Within GGA-PBE, orthorhombic Ge2N2O (Cmc2_1, #36) ((100) biaxial strain, ε = -2.4%) is found to have a volume of 13.8 Å³/atom. Measurements on unstrained Ge2N2O (Cmc21) find a volume of 13.68 Å³/atom (diffraction).
BaSrTi2O6 (P4/mmm) (at 6 GPa) was studied in SevenNet-l3i5 (machine-learned potential), where its volume equals 12.3 Å³/atom.
Within GGA-PBEsol, Ta2CN (Imm2) (Imm2 order with 62% unlike pairs) is found to have a volume of 10.9 Å³/atom.
Within PBE+U, LiCu2VF7 (C2/c) is found to have a volume of 13.1 Å³/atom.